Calculated properties

AlZnZr2 (I4/mmm)
functional: HSE06 hybrid DFT
average DOS within approximately ±0.2 eV of the Fermi level: 0.616 states/eV per atom
average vF: 4.338 10⁵ m/s

Nb2O9Pb3Sr (P-3m1)
functional: DFT (PBEsol)
remark: without LO-TO splitting
highest optical phonon frequency at Γ: 845 cm^-1

nickel tungsten oxide (P2/c), (001) biaxial strain, ε = +1%
functional: r²SCAN+rVV10
remark: not the ground state
volume per atom: 10.6 Å^3/atom
observed: unstrained NiWO4 (P2/c): volume 10.65 Å³/atom (diffraction)

GeMn2Pd2Si3Sr2 (C2)
functional: HSE06 hybrid DFT
theoretical E_gap: 0.00 eV